Simulation summary

With DFT-r2SCAN, we obtain for the (120) face of zinc tin phosphide (space group Pna2_1) a surface energy of 0.73 J/m².
Calculations on Sr2Bi2ZnTi3O12 (space group C2) with a switching path (energies and Berry phases in r²SCAN) yield an ideal switching field of 9.2 MV/cm.
Calculations on PbAl2O4 (space group P21) with an optimally tuned hybrid (PBE-based, with a spin-orbit correction) yield a calculated excess of the least direct gap over the band gap, by the optimally tuned hybrid of 0.02 eV.
With r²SCAN+rVV10, we obtain for TiO(SeO3) (space group P2_12_12_1) a volume of 12.9 Å³ per atom.
Calculations on FeCoSi4 (space group Cmce) with DFT-r2SCAN yield a largest atomic moment of 0.74 μB, a magnetisation of 0.15 T, a size of the spin polarisation at Fermi level of 93 % and a lead of parallel spins over the best other order of 46 meV per magnetic atom.
Calculations on rock-salt LaTe (space group Fm-3m) with DFT-r2SCAN yield a formation energy of -1.84 eV per atom. In the lab, it shows a formation enthalpy of -279.2 kJ/mol (298 K, Knudsen effusion mass spectrometry).
With DFT-HSE06, we obtain for bismuth sulfide (space group P-3m1) a calculated band gap of 1.34 eV. In experiments on Bi2S3 (orthorhombic, Pnma), the band gap is 1.3 eV.
With DFT-r2SCAN, we obtain for Pb2HfTiO6 (space group R3) a bulk modulus of 120 GPa.